ErAuIn (P-62m): theory against experiment

### Volume
| source | value | notes |
|---|---|---|
| r2SCAN meta-GGA | 22.17 Å³/atom | calculated |
| experiment | 21.80 Å³/atom | diffraction |